Calculations on a neutral Y-on-Ga antisite in YCu2Ga2 in I4/mmm (25-atom cell, from the pure elements) with TM (remark: doubtful: it includes the strain energy of another functional's geometry) yield an E_f of 1.99 eV.

Calculations on 6R-TaS₂ with r2SCAN+rVV10 yield a density of states within about 0.4 eV of the Fermi energy of 0.502 states/eV per atom.

With HISS, we obtain for the Si₃Ge₂Sn(100) surface in I4̄m2, no. 119 (6.0 Å film, hydrogen-capped) a calculated VBM–CBM gap of 1.89 eV.

Calculations on a free-standing 2D crystal of MoWSSe₃ in Pm, no. 6 (2 layers) with HSE06@PBE yield a calculated smallest valence-to-conduction band gap at the same k-point of 1.657 eV.

With HSE06+D3, we obtain for a free-standing 2D crystal of In₂TeS in R3m, no. 160 (1 layer) (remark: doubtful) an E_vac − E_VBM of 6.09 eV.

Calculations on MgBaO₂ in P3₁21, no. 152 with r²SCAN yield a stiffness matrix element C44 of 45.23 GPa, a VRH Poisson's ratio of 0.288, a longitudinal wave speed cL in a polycrystal of 5.502 km s⁻¹, a S-wave velocity of the polycrystalline material of 3.004 km s⁻¹ and an elastic-constant Debye temperature TD of 388.1 K.

Calculations on Al substituting for Sn (Al_Sn) in SnGeSe₂ in Pmn2₁, no. 31 (25% Al) with r2SCAN+rVV10 yield a lattice parameter a of 3.923 angstrom, a lattice parameter b of 11.16 angstrom, a c lattice constant of 4.569 angstrom, a doped-site bond distance d_avg, averaged over the 3 nearest neighbours of 2.454 angstrom and a relative change in volume per atom of -1.752 %.

With r2SCAN+SOC, we obtain for Sr substituting for K (Sr_K) in SnKF₃ in P2₁/m, no. 11 (1 in 6) an energy of substitution of -0.99 eV.

Calculations on Fe substituting for Co (Fe_Co) (14-fold site) in Al₆Co₅ in C2/m, no. 12 (1 in 15) with optB86b-vdW yield a density of states within about 0.4 eV of the Fermi energy of 0.481 states/eV per atom.

Calculations on Ga substituting for Si (Ga_Si) (site 2 of 3) in Ru₇Ge₂Si₅ in P4/mmm, no. 123 (20% Ga) with r²SCAN yield a lattice parameter a of 2.945 angstrom, a c lattice constant of 20.77 angstrom, a doped-site bond distance d_avg, averaged over the 8 nearest neighbours of 2.620 angstrom and a relative change in volume per atom of 1.048 %.

With rVV10+SOC, we obtain for a free-standing 2D crystal of SnMnS₄ in P2/m, no. 10 (1 layer) an electron affinity χ of 6.37 eV.

With r²SCAN, we obtain for AuNa₅BrCl₃ in Cm, no. 8 an alloy formation enthalpy from the C2/m parent compounds Na₅AuCl₄ and Na₅AuBr₄ of 2.904 meV per atom.

With r²SCAN, we obtain for the Ag₃Zr₂(110) surface in I4/mmm, no. 139 (4.7 Å film) an E_surf of 1.43 J m⁻².

Calculations on Zr substituting for Hf (Zr_Hf) (site 1 of 3) in SnHf₃O₈ in P2, no. 3 (1 in 6) with DD-RSH-CAM yield a calculated widest gap in the density of states around EF of 6.893 eV and a calculated HOMO-LUMO energy gap ΔEHL of 6.893 eV.

Calculations on Ti₃ScAsP in Amm2, no. 38 with r²SCAN yield an average distance from P to its 9 nearest neighbors of 2.671 angstrom.

Calculations on TiTa2Mo6 in P-31m with r2SCAN+SOC (remark: doubtful: it includes the strain energy of another functional's geometry) yield a ΔHf of -0.12 eV/atom.

Calculations on the (11-20) surface of InBiTe2 in R-3m (4.5 Å film) with v2-sregTM yield an E_vac − E_VBM of 4.53 eV.

With PBEsol, we obtain for the In₂Ti₂N(112̄0) surface in R3̄m, no. 166 (6.2 Å film) an E_surf of 1.46 J m⁻².

Calculations on a neutral Al vacancy defect (Vac_Al) (next to 1 As and 3 P) in AlInPAs in Cm, no. 8 (36-atom cell) with r²SCAN (remark: doubtful: the moment doesn't fit the electron count, so bands are partly filled on this k-mesh) yield a calculated widest gap in the density of states around EF of 1.225 eV and a calculated HOMO-LUMO energy gap ΔEHL of 0.000 eV.

Calculations on WTaN in P3m1, no. 156 with PBEsol yield an elastic-constant Debye temperature TD of 358.0 K.

With HSE06, we obtain for a neutral F vacancy defect (Vac_F) (site 3 of 5) in AgBaF₅ in P1̄, no. 2 (28-atom cell) a total spin moment ms of the cell of 1 μB.

Calculations on the GaPtBa₂(112̄0) surface in R3m, no. 160 (6.7 Å film) with r²SCAN yield an average nearest-neighbor distance of 2.859 angstrom, a geometric slab thickness excluding atomic radii of 4.816 angstrom and a shortest nearest-neighbor distance of 2.455 angstrom.

Calculations on GaAg₂BO₄ in I4̄, no. 82 with HSE06 (remark: doubtful) yield a harmonic average of the effective mass of holes over crystal directions of 2.878 m_0.

Calculations on Na2CdSiSeS3 in Cm with r²SCAN yield a ΔHf of -1.03 eV/atom.

With r²SCAN, we obtain for the ZnZrHfMg(110) surface in P4mm, no. 99 (8.7 Å film) an E_surf of 1.54 J m⁻².

With PET-OMAD-S (machine-learned potential), we obtain for La2Cu7AgSi4 in Cm a volume per atom of 15.5 Å^3/atom.

With r²SCAN, we obtain for Mn₆YGe₆ in P6/mmm, no. 191 a density of states within about 0.4 eV of the Fermi energy of 0.434 states/eV per atom, a DOS spin polarization near EF of -15.62 % and a highest spin moment of any atom of 2.491 μB. When Mn6YGe6 (P6/mmm) is measured, the ordered moment is 1.98 μB (for Mn, 2 K, neutron diffraction).

Calculations on the Mo₂W₃Ta₂(0001) surface in R3̄m, no. 166 (12.9 Å film) with MS1 yield a work function of 4.04 eV.

Calculations on Co₄Rh₃ in R3m, no. 160 with PBEsol yield a volume per atom of 12.0 Å^3/atom.

With r²SCAN, we obtain for Ni₄ScMg₃ in P4/mmm, no. 123 a volume per atom of 14.2 Å^3/atom.

Calculations on Sn₅NiY₃ in P31m, no. 157 with PBEsol yield a density of states within about 0.4 eV of the Fermi energy of 0.600 states/eV per atom.

With r²SCAN, we obtain for the Ni₄Pt₃(112̄0) surface in R3̄m, no. 166 (6.6 Å film) a density of states within about 0.2 eV of the Fermi energy of 0.949 states/eV per atom, a DOS spin polarization near EF of -38.67 % and a highest spin moment of any atom of 1.158 μB.